## CuAuZnGeSe4 (I-4)
DFT-HSE06 results
cell volume per atom: 23.4 Å³ per atom

## MoSbBi (I4/mmm), +0.5% biaxial strain in the (001) plane
N12 results
calculated bandgap energy: 0.00 eV

## In2SbBi (I-42d)
MACE-MPA-0 (machine-learned potential) results
ΔH_f: -0.05 eV/atom

## RhCu2In (P4/mmm)
SevenNet-l3i5 (machine-learned potential) results
second-order elastic constant C44: 55.35 GPa
isotropic Poisson ratio (VRH): 0.370
longitudinal wave speed c_L in a polycrystal: 4.318 km s⁻¹
speed of sound (shear waves, polycrystal): 1.961 km s⁻¹
Debye temperature from elastic constants: 267.5 K

## HfTiSi2O8 (I-4m2)
DFT-r2SCAN results
remark: without LO-TO splitting
highest Γ-point phonon frequency: 1070 cm^-1

## VMnAl2 (F-43m), -3% uniaxial strain along [110], other dimensions held
DFT-r2SCAN results
remark: without LO-TO splitting
highest Γ-point phonon frequency: 456 cm^-1

## PdSe6Br2 (P-1)
r²SCAN+rVV10 results
remark: without LO-TO splitting
highest Γ-point phonon frequency: 275 cm^-1

## CV2 (P-3m1)
DFT (LDA) results
density of electronic states g(E) within roughly 0.2 eV on either side of the Fermi level: 0.563 states/eV per atom

## SnSiS2Se2 (C2), on the lattice of GeSiS2Se2
DFT-r2SCAN results
⟨d_NN⟩: 2.218 Å
average distance from the Sn site to its 4 nearest neighbors: 2.475 Å

## Ag2B2S3Se (C2)
MGGAC results
calculated bandgap energy: 2.48 eV

## Hf2N2Se (P6_3/mmc)
DFT-PBEsol results
K_0: 173 GPa

## ScW2Si2 (P4/mbm)
DFT-HSE06 results
calculated bandgap energy: 0.00 eV

## Mg6ZnAl (Pm-3)
DFT-PBEsol results
lowest zone-centre optic mode frequency (negative when imaginary): 77.85 cm^-1
electron-phonon interaction constant lambda: 0.366
mean free path of electrons at room temperature: 11.90 nm

## CaTiNbIr2 (I-4m2)
DFT (LDA) results
density of electronic states g(E) within roughly 0.2 eV on either side of the Fermi level: 0.623 states/eV per atom

## trigonal barium disilicide, at 1 GPa
DFT-PBEsol results
cell volume per atom: 24.0 Å³ per atom
measured: BaSi2 (P-3m1) at ambient pressure: volume 25.20 Å³/atom (diffraction)

## MgCd2Zn2O5 (R3m)
DFT-PBEsol results
ΔH_f: -1.48 eV/atom

## chalcopyrite MgSiAs2 (I-42d)
DFT-PBEsol results
cell volume per atom: 23.3 Å³ per atom

## MgPt2Co (C2/m)
PBEsol+SOC results
density of electronic states g(E) within roughly 0.4 eV on either side of the Fermi level: 0.960 states/eV per atom
maximum local spin moment: 1.804 μB
maximum magnitude of the site-projected orbital moment: 0.134 μB

## Tl2AlH5 (P4/mmm)
DFT-r2SCAN results
cell volume per atom: 15.7 Å³ per atom

## Sc2ZrZn (P4mm)
r²SCAN+SOC results
density of electronic states g(E) within roughly 0.2 eV on either side of the Fermi level: 1.121 states/eV per atom
average v_F: 1.834 10⁵ m/s

## Mn3Co4Si (I4/mmm)
r²SCAN+rVV10 results
calculated bandgap energy: 0.00 eV

## VMn2 (I4/mmm)
DFT-PBEsol results
second-order elastic constant C13: 166.8 GPa
second-order elastic constant C33: 484.8 GPa
second-order elastic constant C44: 101.3 GPa
isotropic Poisson ratio (VRH): 0.305
longitudinal wave speed c_L in a polycrystal: 7.406 km s⁻¹
speed of sound (shear waves, polycrystal): 3.925 km s⁻¹

## TaNi2Cu (I4/mmm)
DFT-PBEsol results
density of electronic states g(E) within roughly 0.2 eV on either side of the Fermi level: 0.828 states/eV per atom
average v_F: 1.751 10⁵ m/s
G_Hill: 77.74 GPa
Young's modulus (Voigt–Reuss–Hill average): 209.4 GPa
second-order elastic constant C11: 280.0 GPa
second-order elastic constant C12: 205.5 GPa

## RbLiWO4 (I-4), -1.2% uniaxial strain along [001]
DFT-PBEsol results
remark: without LO-TO splitting
highest Γ-point phonon frequency: 945 cm^-1

## PdCu4Sn (F-43m)
PET-MAD-S 1.6 (machine-learned potential) results
longitudinal wave speed c_L in a polycrystal: 4.195 km s⁻¹
speed of sound (shear waves, polycrystal): 1.935 km s⁻¹
Debye temperature from elastic constants: 271.7 K

## Cu5Si (Cmmm)
DFT-HSE06 results
ΔH_f: -0.04 eV/atom

## Sr2Mg2SiGe (P4mm), -2.25% uniaxial strain along [110]
WC results
density of electronic states g(E) within roughly 0.2 eV on either side of the Fermi level: 0.109 states/eV per atom

## CoPt3 (C2/m), +1.2% biaxial strain in the (001) plane
MEAM (force field) results
lowest zone-centre optic mode frequency (negative when imaginary): 96.03 cm^-1

## Ca3CuAl3Sn2 (P-62m)
PET-OMAD-S (machine-learned potential) results
ΔH_f: -0.45 eV/atom

## Cs3K2AgSb2 (R-3m)
DFT-PBEsol results
G_Hill: 8.19 GPa
Young's modulus (Voigt–Reuss–Hill average): 20.87 GPa
second-order elastic constant C11: 30.14 GPa
second-order elastic constant C12: 10.59 GPa
second-order elastic constant C13: 4.71 GPa

## CdIn2SiO6 (R-3)
AM05 results
electron effective mass: 0.19 m₀

## Hf2TaN3 (C2/m)
DFT-HSE06 results
density of electronic states g(E) within roughly 0.4 eV on either side of the Fermi level: 0.268 states/eV per atom